Calculated properties

crystal & space group & case & expt. & theory & remark & result \\
\hline
trigonal MoZrN$_2$ & P3m1 & - & - & PET-OMat-S (machine-learned potential) & - & formation energy -1.0 eV/atom \\
WTi2IrO8 & Cmm2 & at 15 GPa & - & PBEsol & - & density of states within about 0.4 eV of the Fermi level 0.183 states/eV per atom \\
monoclinic Co$_3$Sc$_6$AsP$_2$ & C2 & at 7.5 GPa & - & HSE06 & - & density of states within about 0.4 eV of the Fermi level 0.359 states/eV per atom \\
orthorhombic WO$_3$ & Pbcn & +3.6% uniaxial strain along [001], other dimensions held & unstrained WO3 (P21/c): band gap 2.75 eV (crystalline) & HSE06 & - & theoretical band gap 2.8 eV \\
rhombohedral Ge$_6$SnSSe$_6$ & R3m & - & - & r2SCAN+rVV10 & - & formation energy -0.2 eV/atom \\
tetragonal Rh$_4$AlHf$_5$ & P4/mmm & at 6 GPa & - & LDA (VWN) & - & theoretical band gap 0.0 eV \\
orthorhombic ScGa$_5$N$_6$ & Pmm2 & on the lattice of Ga5AlN6 & - & PET-OMat-S (machine-learned potential) & - & shear modulus (Hill average) 79.82 GPa; Young's modulus (Hill average) 211.4 GPa; Poisson's ratio (Hill average) 0.325; longitudinal speed of sound in a polycrystal 7.334 km/s; transverse speed of sound in a polycrystal 3.737 km/s; elastic Debye temperature 551.3 K \\
tetragonal InSnO$_4$ & I$\bar{4}$m2 & -3.6% biaxial strain in the (110) plane & - & PBEsol & - & theoretical band gap 0.0 eV \\
monoclinic Zn$_4$Cd$_3$Te$_7$ & Cm & - & - & r2SCAN & - & formation energy -0.6 eV/atom \\
Ba3Ga3Si2SbO14 & P321 & - & - & WC & doubtful: it includes the strain energy of another functional's geometry & formation energy -2.5 eV/atom \\
tetragonal CaHF & P4$_2$22 & - & - & DSH & - & theoretical band gap 6.2 eV \\
orthorhombic SnIr$_3$Y$_3$ & Cmcm & - & - & HSE06 & doubtful: it includes the strain energy of another functional's geometry & formation energy -0.9 eV/atom \\
high quartz (SiO$_2$) & - & - & volume 13.23 Å³/atom (diffraction) & MACE-MPA-0 (machine-learned potential) & - & volume 14 Å³/atom \\
rhombohedral Cu$_4$W & R$\bar{3}$m & - & - & HSE06 & - & formation energy 0.3 eV/atom \\
tetragonal Co$_5$Zr$_4$Mg & P4/mmm & on the lattice of MgTi4Co5 & - & PBEsol & - & mean distance to the nearest neighbour 2.540 Å; mean distance from the Zr site to its 8 nearest neighbours 2.563 Å \\
LuPd3Au & P-1 & - & - & PET-OMAD-S (machine-learned potential) & - & formation energy -0.6 eV/atom \\
TiSe2 & Pbcn & - & TiSe2 (P-3m1): volume 21.80 Å³/atom (diffraction) & PBEsol & - & volume 21 Å³/atom \\
tetragonal Ni$_3$PdCo$_3$Fe$_7$ & P4mm & +3.6% shear strain between [001] and [100] & - & BEEF-vdW & - & density of states within about 0.4 eV of the Fermi level 0.905 states/eV per atom; spin polarisation near the Fermi level -59.46 %; largest spin moment on one atom 2.764 μB \\
tetragonal Ni$_8$N & P4$_2$/mnm & - & - & r2SCAN & - & magnetic moment 0.4 μB/atom \\
ordered Mg$_{0.5}$Hg$_{0.5}$Te$_{0.125}$S$_{0.125}$Se$_{0.75}$ & No. 8 & - & - & MACE-MPA-0 (machine-learned potential) & without LO-TO splitting & highest zone-center phonon 304 cm-1 \\
orthorhombic CuSrBaP$_2$ & Cmc2$_1$ & -1% biaxial strain in the (001) plane & - & PET-OMAD-S (machine-learned potential) & - & energy relative to the unstrained cell 1.928 meV/atom; mean in-plane stress, positive in tension -1.143 GPa \\
ordered HfS$_{0.5}$Se$_{1.5}$ & - & 2D form & - & PBEsol & - & electron affinity 5.1 eV \\
cubic perovskite NbKO$_3$ & - & +1% uniaxial strain along [001] & - & PBEsol & - & median energy of the optical transitions 5.020 eV; energy relative to the unstrained cell 1.402 meV/atom; uniaxial stress, positive in tension 3.729 GPa \\
MoNiCuAl & P4mm & -2% biaxial strain in the (100) plane & - & PET-OMat-S (machine-learned potential) & - & volume 13 Å³/atom \\
hexagonal AgGdO$_2$ & P6$_3$/mmc & - & - & PBEsol & - & magnetic moment 1.8 μB/atom \\
tetragonal HgLi$_3$Ir$_8$Ge$_4$ & I4/mmm & - & - & LDA & doubtful & density of states within about 0.4 eV of the Fermi level 0.264 states/eV per atom \\
triclinic C$_3$H$_7$PO$_2$ & P$\bar{1}$ & - & - & r2SCAN+D3(BJ) & - & theoretical band gap 4.5 eV \\
tetragonal Ga$_2$Ir$_4$Sr$_4$SiGe & I4mm & - & - & PBEsol & - & volume 23 Å³/atom \\
trigonal PtK$_2$F$_6$ & P$\bar{3}$m1 & - & - & PBEsol & - & static dielectric constant 7 \\
monoclinic PdNiCo$_2$ & P2$_1$/m & - & - & EV93 & - & magnetic moment 1.1 μB/atom \\
tetragonal VYO$_4$ & I4$_1$/amd & +2% biaxial strain in the (100) plane, other dimensions held & - & HSE06 & doubtful: two programs disagree under PBEsol & energy relative to the unstrained cell 10.91 meV/atom \\
rhombohedral CoCsS$_2$ & R3m & - & - & MACE-MPA-0 (machine-learned potential) & - & bulk modulus 61 GPa \\